{"formula": "CdTe₂", "sg": "Pa3̄", "xc": "HSE06 hybrid DFT", "calculated band gap Eg [eV]": 1.06, "observed": "CdTe2 (Pa-3): band gap = 1.08 eV (film, indirect gap)"}